Computed values

We ran PBEsol on NbY6Se12 (space group R-3) (biaxially strained by -3% in the (0001) plane) and found that its volume per atom is 24.9 Å³ per atom. When PtCo2PdGe2 (space group Amm2) is calculated with PBEsol, the volume per atom is 13.4 Å³ per atom. We ran PET-MAD-S 1.6 (machine-learned potential) on WHf2Si2Ge (space group Cmmm) and found that its volume per atom is 16.4 Å³ per atom. We ran rev-vdW-DF2 on ordered In0.25Ga0.75TlSe2 (space group P3m1) and found that its volume per atom is 28.6 Å³ per atom. When CBr4 (space group Fdd2) is calculated with r2SCAN+D3(BJ), the volume per atom is 31.3 Å³ per atom. In experiments on CBr4 (C2/c), the volume is 31.88 Å³/atom (diffraction). We ran HSE06+D3(BJ) on C6At6 (space group P21/c) and found that its volume per atom is 25.2 Å³ per atom. We ran PBEsol on SnCd3Pb2Se6 (space group P3m1) and found that its volume per atom is 24.9 Å³ per atom. We ran PBEsol on ZnCuRbS2 (space group Cmme) and found that its volume per atom is 22.4 Å³ per atom. When Zn8Pt (space group I4/mmm) is calculated with PBEsol, the volume per atom is 13.8 Å³ per atom. When Mn6CrTi5 (space group Immm) is calculated with MACE-MPA-0 (machine-learned potential), the volume per atom is 12.9 Å³ per atom. When Ni8Pt3Fe (space group P2/m) is calculated with SevenNet-l3i5 (machine-learned potential), the volume per atom is 12.1 Å³ per atom. We ran CHGNet 0.3.0 (machine-learned potential) on CSi7 (space group I-42m) and found that its volume per atom is 17.3 Å³ per atom.